DFT results

r²SCAN+rVV10 run on BaYB12 (space group P4/mmm) finished: mass per unit volume = 4.09 g/cm³, energy relative to competing phases = 0 meV per atom, E_coh per atom = 6.37 eV per atom, DOS at E_F = 0.07 per eV per atom
r²SCAN+rVV10 run on Ba2PtSi2O7 (space group P-421m) finished: net magnetic moment μ = 0.00 μB per atom
r²SCAN+U run on Ba2CaCrO6 (space group Ima2) finished: enthalpy of formation = -2.68 eV per atom
r2SCAN run on RbHf2Zr2N5 (space group R-3m) finished: volume = 13.5 A^3/atom
r²SCAN+U+rVV10 run on CuTaO3 (space group C2/m) finished: mass per unit volume = 7.08 g/cm³, energy relative to competing phases = 55 meV per atom
r2SCAN run on ScCoSb (space group F-43m), (111) surface plane finished: surface energy = 1.32 J m⁻²
r²SCAN+rVV10 run on CsAgHfTe3 (space group P21/m) finished: bulk modulus B = 26 GPa
the study of adsorption in HSE06+D4 (starting from r²SCAN's structures) run on MnVO2 (space group R-3m), (10-14) surface, slab: large finished: ΔE_ads(CO) at the HSE06-D4 level = -1.19 eV
r2SCAN run on BeSiN2 (space group Pbam) finished: volume = 8.4 A^3/atom; vs experiment: BeSiN2 (Pna21): volume 8.36 Å³/atom (diffraction)
r2SCAN run on ZrCuSb (space group F-43m), (110) surface plane (remark: perhaps lowered by a distortion) finished: surface energy = 0.47 J m⁻²
r2SCAN run on Er2Mg2Ru (space group I4/mmm), (001) surface plane, another cut finished: electron work function = 3.18 eV
HSE06 run on KScTe2 (space group R-3m) finished: theoretical bandgap energy = 1.57 eV
the study of doping limits (r²SCAN, against HSE06's band edges) run on Mg2AuScO4 (space group P-3m1) finished: lowest Fermi level attainable by p-type doping, referenced to the VBM = -0.69 eV, n-type pinning energy below the CBM = 2.47 eV
r2SCAN run on Sc3Hf2N5 (space group I4/mmm), (001) surface plane, slab: large finished: r2SCAN E_ad(OH) = -1.40 eV
r2SCAN run on EuBO3 (space group R-3c) finished: modulus of rigidity = 34 GPa, Young's modulus = 94 GPa
r2SCAN run on Co4Sc3Cr2V3O16 (space group P2), (110) surface finished: surface energy = 1.32 J m⁻²
r²SCAN+rVV10 run on Cs2NaInCl6 (space group Fm-3m), (331) surface finished: surface energy = 0.37 J m⁻²
r2SCAN run on NaRh2O4 (space group Pmmn), (010) surface finished: electron work function = 2.37 eV
r2SCAN run on W5Ge3 (space group P4/nmm) finished: volume = 15.3 A^3/atom
r2SCAN run on Tl3In2AlCl18 (space group P21212) finished: net magnetic moment μ = 0.00 μB per atom
r²SCAN+rVV10 run on Rb2AgVTe2Se2 (space group Fdd2), neutral Ag vacancy finished: total magnetic moment change ΔM upon vacancy formation = 0.00 Bohr magnetons
PBEsol run on CsY3Te4 (space group R-3m), (01-15) surface finished: surface energy = 0.44 J m⁻²
r²SCAN+rVV10 run on Rh5Bi8 (space group P-1) finished: mass per unit volume = 11.75 g/cm³, E_coh per atom = 3.99 eV per atom, DOS at E_F = 0.454 per eV per atom
r²SCAN+D4 run on Au4Bi2Sb3 (space group P63/mmc), (0001) surface plane finished: electron work function = 3.94 eV
r2SCAN run on TaSbO5 (space group Cc), (100) surface plane (remark: may be polar) finished: surface energy = 1.21 J m⁻²
r2SCAN run on Mg11Zn4CrS16 (space group I4/mmm) (remark: the magnetic order is undecided) finished: maximum local magnetic moment = 3.28 Bohr magnetons, μ_0M = 0.08 T, absolute value of the spin polarization at E_F = 86 %, min(E_non-FM) − E_FM = 2 meV per magnetic atom
r²SCAN+U run on murdochite-type Ni6MnO8 (remark: the magnetic order is undecided) finished: maximum local magnetic moment = 2.67 Bohr magnetons, μ_0M = 0.24 T, min(E_non-FM) − E_FM = -93 meV per magnetic atom
r²SCAN+rVV10 run on MgSe (space group I4/m) finished: mass per unit volume = 4.06 g/cm³, energy relative to competing phases = 38 meV per atom, E_coh per atom = 3.69 eV per atom; vs experiment: MgSe (phase not stated): cohesive energy 662 kJ/mol, or 3.43 eV per atom (heats of formation); MgSe (rock salt, Fm-3m): density 4.21 g/cm³
r2SCAN run on MnFeNiSi (space group F-43m) finished: maximum local magnetic moment = 3.19 Bohr magnetons, μ_0M = 1.31 T, absolute value of the spin polarization at E_F = 100 %, min(E_non-FM) − E_FM = 78 meV per magnetic atom
r2SCAN run on CuAl3 (space group P4/mmm), (001) surface plane finished: surface energy = 1.24 J m⁻²
r2SCAN run on PdSnTe (space group P213), (201) surface plane finished: electron work function = 4.47 eV
r2SCAN run on Li2ZrO3 (space group C2/c) finished: bulk modulus B = 97 GPa